Simulation summary

Task: estimate the PBEsol+DMFT result for Mn substituting for Cu in TiCu2 (Fd-3m) (1 in 16).
Answer: largest lasting moment of a d shell in the paramagnet 2.116 μB and largest instantaneous moment of a d shell 2.855 μB

Task: estimate the PBEsol result for a (100) film of Ce₂Pd₂Cd (around 12 Å in thickness).
Answer: density of states within about 0.2 eV of the Fermi level 3.038 states/eV per atom, spin polarisation near the Fermi level 61.40 % and largest spin moment on one atom 0.967 μB

Q: What does WC give for the point defect Co(Fe) in L21 MnFe₂Si (1/16 substitution)?
A: The density of states within about 0.4 eV of the Fermi level is 0.784 states/eV per atom, the spin polarisation near the Fermi level is 83.74 %, the net spin moment of the cell is 25.01 μB and the largest spin moment on one atom is 2.411 μB.

Task: estimate the HSE06 result for the (110) surface of Ru3Ir2NiAl2 (P4/mmm) (3.9 Å film).
Answer: density of states within about 0.2 eV of the Fermi level 1.038 states/eV per atom

Q: What does r2SCAN+D3(BJ) give for Bi₂As₂Se₄TeS (P2/m, no. 10) (remark: doubtful: it includes the strain energy of another functional's geometry)?
A: The energy of formation is -0.19 eV per atom.

Task: estimate the r2SCAN result for Y4BiTe3 (Cmmm).
Answer: lattice constant a 8.767 Å, lattice constant b 12.41 Å, lattice constant c 4.391 Å, density 6.586 g/cm³, mean distance to the nearest neighbour 3.101 Å and mean distance from Te to its 6 nearest neighbours 3.103 Å

Task: estimate the r2SCAN+rVV10 result for Pt₅Ni₄Cu (P4/mmm, no. 123).
Answer: volume 13.0 Å³ per atom

Q: What does LAK give for Au4In4Te7Se (Cm) (remark: doubtful: it includes the strain energy of another functional's geometry)?
A: The energy of formation is -0.43 eV per atom.

Q: What does HSEsol+SOC give for the (100) facet of GaAlSb₂ (Pmn2₁, no. 31) (13.0 Å slab)?
A: The calculated band gap is 1.13 eV.

Task: estimate the optB88-vdW result for NbVMo₃ (Cmcm, no. 63) (remark: doubtful: it includes the strain energy of another functional's geometry).
Answer: energy of formation -0.10 eV per atom

Task: estimate the vdW-DF-C09 result for the point defect V(Rh)⁰ in Ca₂Rh₃P (R3̄m, no. 166) (24 atoms per supercell).
Answer: density of states within about 0.4 eV of the Fermi level 0.492 states/eV per atom

Task: estimate the r2SCAN+SOC result for the point defect Ti(Hf)⁰ in Hf₃Zr₃TiN₈ (R3̄m, no. 166) (30 atoms per supercell).
Answer: density of states within about 0.4 eV of the Fermi level 0.251 states/eV per atom

Q: What does PBEsol give for the point defect Rh(Sr) (10-fold site) in palmierite-type Sr₃V₂O₈ (1/6 substitution) (remark: doubtful)?
A: The calculated widest gap near the Fermi level is 1.274 eV.
In experiments on undoped Sr3V2O8 (R-3m), the band gap is 3.45 eV (powder, 295 K, UV-visible diffuse reflectance).

Task: estimate the r2SCAN result for a (010) film of La₃RuSn (thickness: approx. 7 Å, indexing: ordered cell).
Answer: density of states within about 0.2 eV of the Fermi level 0.762 states/eV per atom

Task: estimate the r2SCAN result for a (10-10) film of Fe3Al (about 9 Å thick ({10-10} on the underlying hexagonal axes), with Mn for the outermost Fe).
Answer: density of states within about 0.2 eV of the Fermi level 0.651 states/eV per atom, spin polarisation near the Fermi level -36.16 % and largest spin moment on one atom 3.083 μB

Task: estimate the HSE06 result for a (110) film of TiRhAs (about 8 Å thick (on the ordered crystal's own axes), with Sb for the outermost As).
Answer: ionization potential 4.42 eV

Q: What does rVV10 give for a neutral Se vacancy (next to 3 Sn) in SnZnSe2 (P63mc) (32-atom cell, from the pure elements)?
A: The defect formation energy is 1.66 eV.

Task: estimate the r2SCAN result for the point defect Fᵢ⁰ in SnHfGe₂O₇ (C2, no. 5) (33-atom supercell, referenced to the pure elements).
Answer: defect formation energy -2.28 eV

Task: estimate the r2SCAN+SOC result for the (010) facet of AuAsTe₄ (C2/m, no. 12) (8.4 Å slab) (remark: doubtful: it includes the strain energy of another functional's geometry).
Answer: surface energy 0.34 J/m²

Task: estimate the PBEsol result for MgCdSSe (Cm, no. 8).
Answer: volume 25.3 Å³ per atom

Q: What does PBEsol give for a (11-20) film of RuCo₂PtAl₄ (≈8-Å-thick layer, film plane {110} in the underlying cubic frame, outermost Al exchanged for Si)?
A: The work function is 5.13 eV.

Q: What does PBEsol give for the point defect Sr(La) (site 1 of 2) in CaLa₂Ir (R3m, no. 160) (1/14 substitution)?
A: The substitution energy is 0.55 eV.

Q: What does HISS give for BaCaTi2O6 (Pmm2)?
A: The volume is 12.0 Å³ per atom.

Task: estimate the r2SCAN+D4+SOC result for the point defect As(N) (next to 4 In) in InGaN₂ (P4̄m2, no. 115) (1/16 substitution).
Answer: calculated gap between filled and empty levels 0.000 eV

Task: estimate the PBEsol result for Ir₃Co₄ (P1̄, no. 2) (remark: without LO-TO splitting).
Answer: top optical phonon 268 cm⁻¹

Task: estimate the r2SCAN+rVV10 result for the (101̄1) facet of trigonal Li₂ZrF₆ (12.6 Å slab).
Answer: electron affinity 3.16 eV

Task: estimate the MS2 result for Cs₂Sr₂STe₂ (C2/m, no. 12) (remark: doubtful: it includes the strain energy of another functional's geometry).
Answer: energy of formation -1.51 eV per atom

Task: estimate the HSE06 result for BaAg₂InSe₄ (I4̄2m, no. 121).
Answer: calculated band gap 0.00 eV

Q: What does mBEEF give for the point defect V(In)⁰ (site 5 of 5) in In₅GaP₄Sb₂ (P3m1, no. 156) (36 atoms per supercell)?
A: The calculated gap between filled and empty levels is 0.000 eV.

Q: What does PBEsol give for the (112̄0) facet of Ba₂Ag₂AsSb (P6̄m2, no. 187) (7.0 Å slab)?
A: The calculated band gap is 0.00 eV.

Q: What does HSE06 give for a (100) film of BaCuGe₃ (ca. 9 Å thick, in the ordered crystal's own setting, outermost Cu sites occupied by Pt) (remark: doubtful: this k-mesh is coarse for a metal)?
A: The work function is 3.87 eV.

Task: estimate the WC result for the (001) surface of MgInBi (Pnma) (12.8 Å film) (remark: doubtful: it includes the strain energy of another functional's geometry).
Answer: surface energy 0.68 J/m²